Computed values

[vdW-DF-C09] Ag9Pd5 in P3m1, #156 (remark: doubtful): DOS within ~0.4 eV of E_F = 0.603 states/eV per atom
[PBE] VWSe4 in P-6m2, #187: DOS within ~0.2 eV of E_F = 0.211 states/eV per atom, spin polarization around the Fermi energy = -34.11 %, max. atomic spin moment m_s = 1.112 μ_B
[PBE] ScGaO3 in Pnma, #62: E_f = -2.62 eV per atom
[PBE+D3(BJ)] Sn4S5Se3 in P3m1, +2.4% biaxial strain in the (0001) plane, other dimensions held (remark: doubtful): direction-averaged hole mass m_h (harmonic mean) = 0.722 m_e
[rev-vdW-DF2] WTaTe4 in P-6m2, #187 (remark: without LO-TO splitting): top zone-centre optical mode = 228 cm⁻¹
[PBEsol] BaMoS3 in P63/mmc, +0.8% biaxial strain in the (11-20) plane: DOS within ~0.2 eV of E_F = 0.405 states/eV per atom, spin polarization around the Fermi energy = 65.05 %, max. atomic spin moment m_s = 1.031 μ_B, strain energy per atom = 0.921 meV atom⁻¹, average in-plane stress (tensile positive) = 0.965 GPa
[PBEsol] Sr2MgB2S6 in C2/m, #12: ρ = 3.047 g/cm3, average nearest-neighbour interatomic distance = 2.092 Å, a-axis lattice constant = 10.97 Å, unit-cell edge length b = 6.310 Å, length of lattice vector c = 7.375 Å, lattice parameter β (conventional cell) = 118.0 degrees
[rVV10] LuSnPBr in R3m, #160, +1.5% uniaxial strain parallel to [0001]: DOS within ~0.2 eV of E_F = 0.601 states/eV per atom, average Fermi velocity = 2.346 10⁵ m/s, strain energy per atom = 0.620 meV atom⁻¹, stress along the uniaxial loading direction (positive for tension) = 0.458 GPa
[SevenNet-0 (machine-learned potential)] YPt2AlP in P4/nmm: volume per atom = 18.6 Å3/atom
[PBE+D3(BJ)] ordered Ga0.5Al1.5O3 in R3, #146, +1% uniaxial strain parallel to [0001]: direction-averaged hole mass m_h (harmonic mean) = 1.864 m_e
[PBE+D3(BJ)] ordered MgSn0.5Ge0.5O3 in R3, #146, biaxially strained by -2% in the (11-20) plane (remark: doubtful): direction-averaged hole mass m_h (harmonic mean) = 2.023 m_e
[PBEsol] Ti2NbVSi8 in C222: a-axis lattice constant = 8.149 Å, unit-cell edge length b = 8.482 Å, length of lattice vector c = 4.720 Å, ρ = 4.726 g/cm3, average nearest-neighbour interatomic distance = 2.501 Å, minimum distance from Ti to its nearest neighbors = 2.527 Å
[PBE] In5Al3N8 in P3m1: calculated minimum direct band gap = 0.342 eV
[GLLB-SC] zinc selenogallate in I-4, #82, constrained to the CdGa2Se4 lattice: calculated minimum direct band gap = 2.206 eV; vs measured: unstrained ZnGa2Se4 (I-4): band gap 2.47 eV (powder, 295 K, diffuse reflectance)
[PBE] metallic silver in Fm-3m, #225: volume per atom = 17.8 Å3/atom; vs measured: volume 17.06 Å³/atom (diffraction)
[PBE] ordered Ta0.5Nb0.5N in Imm2, #44: DOS within ~0.2 eV of E_F = 0.067 states/eV per atom
[PBEsol] Si2C3 in I-4m2, #119, +2.4% strain along [001], no Poisson relaxation (remark: without LO-TO splitting): top zone-centre optical mode = 988 cm⁻¹
[r2SCAN] ordered HfSn0.5Si0.5O4 in I-4m2, #119, (001) plane strained biaxially by +2%, remaining dimensions unchanged: average nearest-neighbour interatomic distance = 1.853 Å, minimum distance from Sn to its nearest neighbors = 1.931 Å, longest Sn–X distance (X = first-shell neighbor) = 1.931 Å
[PBEsol] ZnCd3S4 in Cm, +3% uniaxial strain along [001], other dimensions held: calculated minimum direct band gap = 1.092 eV
[SevenNet-0 (machine-learned potential)] RuRh in R-3m, #166: total-energy difference E − E_P2/m = 1.23 meV atom⁻¹
[PBE] ordered Ga0.5Al0.5N in Pm, #6 (remark: without LO-TO splitting): top zone-centre optical mode = 781 cm⁻¹
[PBE+U] Eu2MnZn4 in P4/nmm: net magnetization = 1.56 μ_B/atom
[PBE] PtPdAu6 in P4/mmm, +2.4% biaxial strain in the (001) plane: a-axis lattice constant = 4.212 Å, length of lattice vector c = 7.823 Å, ρ = 17.75 g/cm3, average nearest-neighbour interatomic distance = 2.873 Å, minimum distance from Pt to its nearest neighbors = 2.876 Å, longest Pt–X distance (X = first-shell neighbor) = 2.978 Å
[PBE] Rb4PtPdF12 in R-3m, #166, pressurized to 1.5 GPa: relative change in volume ΔV/V_0 = -7.537 %